Pd4Ag2ZnCd (P4/mmm) by PBEsol -> bulk modulus 152 GPa
PtPdLa4N4 (Cmmm) by HSE06 -> theoretical band gap 0.42 eV
HfO2 (Pbcn), +1.5% [001] uniaxial strain by HSE06 -> mean electron mass 0.92 m_e
Ga2SrO4 (Pnma) by SevenNet-0 (machine-learned potential) (remark: without LO-TO splitting) -> top optical phonon 586 cm-1
CoIr4 (R-3m) by r²SCAN -> volume 13.7 Å³/atom
FeTlSe2 (C2/m), -3% [010] uniaxial strain by r²SCAN (remark: not the ground state; doubtful) -> density of states within about 0.2 eV of the Fermi level 0.759 states/eV per atom, energy relative to the unstrained cell 6.871 meV/atom, uniaxial stress, positive in tension -2.903 GPa
In2SnGeTe4 (P2/m) by r²SCAN -> density of states within about 0.2 eV of the Fermi level 0.402 states/eV per atom
Mg3Cd3S2Se4 (P3m1), -2% [11-20] uniaxial strain by PBEsol -> hole mass (harmonic mean over directions) 0.434 m_e, energy relative to the unstrained cell 1.560 meV/atom, uniaxial stress, positive in tension -0.909 GPa
half-Heusler NiTiGe, +0.8% [111] uniaxial strain by HSE06 -> lattice constant a 5.612 Å, density 6.734 g/cm³, mean distance to the nearest neighbour 2.426 Å, shortest distance from Ni to its first shell of neighbours 2.426 Å, longest distance from Ni to its first shell of neighbours 2.444 Å, mean transverse strain -0.184 %; vs observed: unstrained NiTiGe (NiTiSi type, Pnma): density 7.11 g/cm³ (293 K, X-ray density, X-ray diffraction)
rhombohedral CuScO2, (0001) plane strained biaxially by +3% by HSE06 (remark: doubtful) -> hole mass (harmonic mean over directions) 3.244 m_e
Cu4Ni3Rh (I4/mmm), 20 GPa by PBEsol -> net moment 0.12 μB/atom
full-Heusler Fe2TiGe by PBEsol -> bulk modulus 235 GPa
orthorhombic AgCNS, (001) plane strained biaxially by +2% by HSE06 -> theoretical band gap 3.52 eV; vs observed: AgCNS (C2/c): band gap 3.4 eV (powder, nanostructure, diffuse reflectance)
FePt3 (P4/mmm) by OFR2 -> volume 14.4 Å³/atom; vs observed: FePt3 (Pm-3m): volume 14.42 Å³/atom (diffraction)
HfTiGe2O8 (I-4), +1.6% biaxial strain in the (001) plane by rSCAN -> energy relative to the unstrained cell 7.707 meV/atom, mean in-plane stress, positive in tension 7.970 GPa
Mo3NbTa2 (R-3m) by PBEsol -> bulk modulus 235 GPa